Calculated properties

crystal & space group & theory & result & experiment \\
\hline
ZrVCo4Ga2 & P4/mmm & DFT-r2SCAN & largest atomic moment 1.27 μB; magnetisation 0.00 T; size of the spin polarisation at Fermi level 0.0 %; lead of parallel spins over the best other order -34 meV per magnetic atom & - \\
FeCr4VS8 & P2/m, No. 10 & DFT-r2SCAN & largest atomic moment 3.31 μB; magnetisation 0.00 T; lead of parallel spins over the best other order -96 meV per magnetic atom & - \\
Cs2BeMn2Te4 & Ibam, No. 72 & r2SCAN+rVV10 & largest atomic moment 4.25 μB; magnetisation 0.00 T; lead of parallel spins over the best other order -179 meV per magnetic atom & - \\
Rb3FeO4 & Fmm2, No. 42 & r2SCAN+U & largest atomic moment 2.32 μB; magnetisation 0.00 T; lead of parallel spins over the best other order -4 meV per magnetic atom & - \\
CrAsO4 & I41md, No. 109 & DFT-HSE06 & largest atomic moment 2.37 μB; magnetisation 0.00 T; lead of parallel spins over the best other order -12 meV per magnetic atom & - \\
Fe2SiSe4 & I-42m, No. 121 & DFT-r2SCAN & largest atomic moment 3.28 μB; magnetisation 0.00 T; lead of parallel spins over the best other order -86 meV per magnetic atom & Fe2SiSe4 (olivine-type orthorhombic, Pnma): ordered moment = 4.04 μB (for Fe, 80 K, powder neutron diffraction) \\
Ba2Fe2O5 & R-3m, No. 166 & DFT-r2SCAN & largest atomic moment 3.39 μB; magnetisation 0.00 T; lead of parallel spins over the best other order -366 meV per magnetic atom & BaFeO2.5 (monoclinic vacancy-ordered perovskite, P21/c): ordered moment = 3.8 μB (for Fe, 300 K, neutron powder diffraction) \\
Eu2Co3RuP4 & C222, No. 21 & DFT-r2SCAN & largest atomic moment 6.77 μB; magnetisation 1.10 T; size of the spin polarisation at Fermi level 34 %; lead of parallel spins over the best other order 13 meV per magnetic atom & - \\